Computed values

Calculations on LiBaP (P63/mmc) with HSE06 yield a computed energy gap of 1.68 eV.
As measured, AgInTe2 (I-42d) has a volume of 33.02 Å³/atom (diffraction). With r2SCAN, we obtain for silver indium ditelluride (Fd-3m, No. 227) an atomic volume of 27.2 Å3/atom.
With r2SCAN, we obtain for PbMn4O5 (R-3m) a magnetization μ_0M (r2SCAN) of 0.00 T.
With r2SCAN+rVV10, we obtain for Mo<sub>3</sub>SbS<sub>3</sub> (R-3, No. 148) a density of 6.30 g/cm³, an energy above the lowest-energy combination of other phases of 160 meV per atom and a cohesive energy of 4.79 eV per atom.